compound; space group; expt.; theory; remark; result
cubic LaCrO3; -; LaCrO3 (Pnma): formation enthalpy = -1536 kJ/mol (298.15 K, from solid-state cell emf measured at 875-1175 K); DFT (PBE); not the ground state; energy of formation -2.72 eV/atom
Fe4 In9 Sm11; Cmmm; -; DFT (PBE); -; volume 25.4 Å³/atom
Cd1 Te2 Zn1; P3m1; -; DFT-LDA; -; lowest optical phonon at the zone centre (negative if imaginary) 28.61 cm⁻¹
As; Cmce; As (R-3m): Young's modulus = 75.8 GPa; r2SCAN+rVV10; doubtful: it relaxed to a cell whose proportions differ from the given one's by over 8%; "shear modulus (Hill average) 18.06 GPa; Young's modulus (Hill average) 45.54 GPa; Poisson's ratio (Hill average) 0.261"
Fe3 Ge1 Sr1; P4/nmm; -; DFT (PBE); -; largest spin moment on one atom 2.220 μB
Fe3 Ni4 Pt1; R-3m; -; MACE-MPA-0 (machine-learned potential); -; volume 12.1 Å³/atom
O4 Te1 Ti1; Cmmm; -; r2SCAN+rVV10; -; hole mass (harmonic mean over directions) 1.654 m_e
Ba1 Hf2 O6 Sr1; P4/mmm; -; DFT (PBE); -; mean electron mass 0.45 m_e